Simulation summary

## CrWRh10 (Cm), at the lattice parameters of CrWCo10
GGA-PBEsol results
density of states within about 0.4 eV of the Fermi level: 0.748 states/eV per atom

## La2Ni4InSi3 (P-4m2)
HSE06 results
calculated band gap: 0.0 eV

## MnFe8Co3Ni4 (P4mm)
GGA-PBEsol results
remark: doubtful
density of states within about 0.4 eV of the Fermi level: 1.222 states/eV per atom
spin polarisation near the Fermi level: -7.76 %
largest spin moment on one atom: 2.547 μB

## TaAu5 (Cmmm)
r²SCAN results
density: 18.37 g/cm³
mean distance to the nearest neighbour: 2.788 Å
lattice constant a: 4.409 Å
lattice constant b: 11.97 Å
lattice constant c: 3.993 Å
mean distance from the Au site to its 12 nearest neighbours: 2.928 Å

## ScOI (Pmmn)
HSE06+D3(BJ) results
calculated band gap: 3.2 eV

## GaAs5Se6Te3 (P3m1)
B3LYP results
calculated band gap: 0.9 eV

## C18H8N4Te2 (C2/m), +1% biaxial strain in the (001) plane
rVV10 results
density of states within about 0.4 eV of the Fermi level: 0.151 states/eV per atom
energy relative to the unstrained cell: 0.232 meV/atom
mean in-plane stress, positive in tension: 0.329 GPa

## Ti2PdNi3Al2 (P3m1)
GGA-PBEsol results
volume: 14 Å³/atom

## YLuH2O2S2 (Pm), ε_biax = +2.4% in the (001) plane
r²SCAN results
volume: 15 Å³/atom

## Sr2Cr2O5 (Pmmm), FM
GGA-PBEsol results
volume: 12 Å³/atom

## LiCoFeO3 (C2)
PET-OMat-S (machine-learned potential) results
elastic Debye temperature: 586.3 K

## Ce3FeSn (Pm-3m)
PET-OMat-S (machine-learned potential) results
lowest optical phonon at the zone centre (negative if imaginary): 59.48 cm⁻¹

## Y5CoPd4 (P4/mmm)
PET-OMat-S (machine-learned potential) results
lowest optical phonon at the zone centre (negative if imaginary): 35.95 cm⁻¹

## FeTl2 (I41/amd)
optB88-vdW results
remark: doubtful: it includes the strain energy of another functional's geometry
formation energy: 0.6 eV/atom

## Hf2NbGa (Cmcm)
r²SCAN results
elastic Debye temperature: 270.2 K

## W2Ru5Co (Amm2)
GGA-PBEsol results
lowest optical phonon at the zone centre (negative if imaginary): 99.26 cm⁻¹

## PbSnSTe (P4/mmm)
PET-MAD-S 1.6 (machine-learned potential) results
lowest optical phonon at the zone centre (negative if imaginary): -148.4 cm⁻¹

## NaCP (Cm), at 0.5 gigapascals
r²SCAN results
density: 1.691 g/cm³
mean distance to the nearest neighbour: 1.904 Å
mean distance from the P site to its first shell of neighbours: 1.587 Å

## Al2PoTe2 (Imm2)
optB88-vdW results
formation energy: -0.4 eV/atom

## NbRuCoAl (Pmmm)
HSE06 results
density of states within about 0.2 eV of the Fermi level: 0.326 states/eV per atom
spin polarisation near the Fermi level: 70.95 %
shear modulus (Hill average): 106.5 GPa
Young's modulus (Hill average): 270.8 GPa
largest spin moment on one atom: 1.635 μB
Poisson's ratio (Hill average): 0.272

## Ca5N2SeS (Cm)
HSE06 results
calculated smallest direct gap: 2.228 eV
hole mass (harmonic mean over directions): 0.692 m_e

## Al2SiSe (I-42d), at 4 gigapascals
r²SCAN results
volume: 22 Å³/atom

## Ru5Pt4Mn (P4/mmm)
GGA-PBEsol results
remark: not the ground state; doubtful
density of states within about 0.2 eV of the Fermi level: 1.307 states/eV per atom
shear modulus (Hill average): 170.0 GPa
Young's modulus (Hill average): 432.9 GPa
elastic constant C11: 560.8 GPa
elastic constant C12: 168.3 GPa
elastic constant C13: 235.2 GPa

## TaCo2Al5 (I4/mmm), at 1.5 gigapascals
r²SCAN results
change in volume: -0.907 %

## VW (Pm-3m)
MACE-MPA-0 (machine-learned potential) results
shear modulus (Hill average): 73.92 GPa
Young's modulus (Hill average): 204.5 GPa
energy relative to the Cmmm structure: -5.92 meV/atom
Poisson's ratio (Hill average): 0.383
longitudinal speed of sound in a polycrystal: 5.427 km/s
transverse speed of sound in a polycrystal: 2.361 km/s

## KScTe2 (P63/mmc)
LDA results
hole mass (harmonic mean over directions): 0.276 m_e

## In3Ga3PSb5 (Pm), +0.8% uniaxial strain parallel to [001]
GGA-PBEsol results
energy relative to the unstrained cell: 0.480 meV/atom
uniaxial stress, positive in tension: 0.683 GPa

## IrSnTe4 (P2/m)
r²SCAN results
remark: doubtful: it includes the strain energy of another functional's geometry
formation energy: -0.3 eV/atom

## SbSO (I4/mmm), at 2 GPa
SevenNet-0 (machine-learned potential) results
volume: 17 Å³/atom

## YLuO3 (Pnma), ε_biax = -1.5% in the (100) plane
GGA-PBEsol results
remark: doubtful
electron effective mass: 0.46 m_e

## LaNi2Sb2 (I4/mmm)
r²SCAN results
remark: without LO-TO splitting
highest zone-center phonon: 220 cm-1

## HfS3 (Cmcm)
N12-SX results
calculated band gap: 1.9 eV
experimental value: HfS3 (P21/m): band gap = 1.95 eV